Simulation summary

Calculations on inverse perovskite Ba3PbO with DFT-PBE yield a volume of 34.0 Å³ per atom. Experimentally, it has a volume of 32.54 Å³/atom (diffraction).
With PBE+D3(BJ), we obtain for B2 LuAu a volume of 21.3 Å³ per atom. As measured, it has a volume of 21.35 Å³/atom (diffraction).
Calculations on hcp elemental lithium (P63/mmc, hexagonal) with r2SCAN+D3(BJ) yield a volume of 20.2 Å³ per atom. Experiment gives it a volume of 21.34 Å³/atom (78 K, diffraction).
Calculations on hexagonal Ti (titanium) (P6/mmm, hexagonal) with DFT-PBE yield a volume of 17.1 Å³ per atom. Experiment gives Ti (P63/mmc) a volume of 17.66 Å³/atom (diffraction).
With DFT-PBEsol, we obtain for cubic ordered Rb0.75K0.25Br (Pm-3m, cubic) a volume of 39.0 Å³ per atom.
Calculations on TlSe-type thallium indium selenide with DFT-PBEsol yield a volume of 27.2 Å³ per atom. In the lab, it shows a volume of 27.77 Å³/atom (diffraction).
Calculations on Cu3Au-type HfIr3 ((001) plane strained biaxially by +2.4%) with DFT-PBEsol yield a volume of 15.5 Å³ per atom. As measured, unstrained HfIr3 (Pm-3m) has a volume of 15.23 Å³/atom (diffraction).
Calculations on NaCl-type lithium iodide with DFT-PBEsol yield a volume of 25.7 Å³ per atom. Experiment gives LiI (Fm-3m) a volume of 27.00 Å³/atom (diffraction).
With DFT (LDA), we obtain for tetragonal NiCu2Ag (P4/mmm, tetragonal) a volume of 12.0 Å³ per atom.
Calculations on 211 MAX phase Ti2AlC with PW91 yield a volume of 14.0 Å³ per atom.
With PET-OMAD-S (machine-learned potential), we obtain for α-elemental tin ((001) plane strained biaxially by -1%) a volume of 34.5 Å³ per atom. When unstrained Sn (Fd-3m) is measured, the volume is 34.19 Å³/atom (diffraction).
With optB88-vdW, we obtain for tetragonal TaRuCo2 (P4/mmm, tetragonal) a volume of 12.9 Å³ per atom.
Calculations on tetragonal TaRuGe (P4/nmm, tetragonal) with DFT-PBE yield a volume of 16.2 Å³ per atom.
With DFT-PBEsol, we obtain for NaCl-type strontium monotelluride a volume of 36.0 Å³ per atom.
With PET-OMAD-S (machine-learned potential), we obtain for 1T-niobium(IV) telluride (P-3m1, trigonal) a volume of 25.6 Å³ per atom. Experimentally, NbTe2 (C2/m) has a volume of 26.20 Å³/atom (diffraction).
With DFT-PBEsol, we obtain for L12 Ag3Au (Pm-3m) a volume of 16.7 Å³ per atom.
Calculations on CrB-type niobium monoboride ([010] axis strained uniaxially by +0.5%) with DFT-PBEsol yield a volume of 11.3 Å³ per atom. As measured, unstrained NbB (Cmcm) has a volume of 11.39 Å³/atom (diffraction).
With WC, we obtain for rhombohedral KScO2 (R-3m, rhombohedral) a volume of 13.5 Å³ per atom.
With DFT-PBE, we obtain for cubic K3BrO (Pm-3m, cubic) a volume of 29.3 Å³ per atom.
With DFT (LDA), we obtain for wurtzite zinc monoxide (pressure: 4 GPa) a volume of 11.0 Å³ per atom. Measurements on ZnO (P63mc) at ambient pressure find a volume of 11.90 Å³/atom (293 K, diffraction).
Calculations on rock-salt scandium(III) nitride ((001) plane strained biaxially by +2.25%) with SevenNet-l3i5 (machine-learned potential) yield a volume of 11.8 Å³ per atom. In experiments on unstrained ScN (Fm-3m), the volume is 11.39 Å³/atom (diffraction).
With PET-OMat-S (machine-learned potential), we obtain for tetragonal RuPdSi2 (P4/mmm, tetragonal) a volume of 13.5 Å³ per atom.
With PET-OMat-S (machine-learned potential), we obtain for tetragonal BaS3 (barium trisulfide) (P-421m, tetragonal) ((110) plane strained biaxially by -3%) a volume of 24.6 Å³ per atom. In experiments on unstrained BaS3 (P21212), the volume is 24.16 Å³/atom (diffraction).
With DFT-PBEsol, we obtain for rhombohedral ordered InP0.5As0.5 (R-3m, rhombohedral) a volume of 21.5 Å³ per atom.